{"compound": "zinc-blende GaSb", "space_group": "F-43m", "system": "-2.4% uniaxial strain along [001]", "method": "DFT-PBE", "volume [Å³/atom]": 29.7}
{"compound": "N₂OSi₂", "space_group": "Cmc2₁, orthorhombic", "system": "-1.2% axial strain in the [100] direction", "experimental value": "unstrained N2OSi2 (Cmc21): volume = 11.82 Å³/atom (diffraction)", "method": "DFT (LDA)", "volume [Å³/atom]": 11.7}
{"compound": "paraelectric LiO₃Ta", "system": "(0001)-plane biaxial strain: +3%", "experimental value": "unstrained LiO3Ta (R3c): volume = 10.56 Å³/atom (diffraction)", "method": "DFT-r2SCAN", "volume [Å³/atom]": 11.1}
{"compound": "GeSbScSe₄", "space_group": "I-4m2, tetragonal", "method": "DFT-PBEsol", "volume [Å³/atom]": 24.2}
{"compound": "GaIn₃S₂Se₂", "space_group": "P3m1, trigonal", "system": "(0001)-plane biaxial strain: +1.5%", "method": "PBE+D3(BJ)", "volume [Å³/atom]": 27.2}
{"compound": "Ge3N4", "space_group": "P31c", "method": "PET-OMat-S (machine-learned potential)", "volume [Å³/atom]": 12.8}
{"compound": "AgAu₃O₂", "space_group": "R-3m, rhombohedral", "system": "(0001)-plane biaxial strain: +1.5%", "method": "TPSS", "volume [Å³/atom]": 18.0}
{"compound": "K2LiFe3F12", "space_group": "C2/m", "method": "PBE+U", "volume [Å³/atom]": 15.7}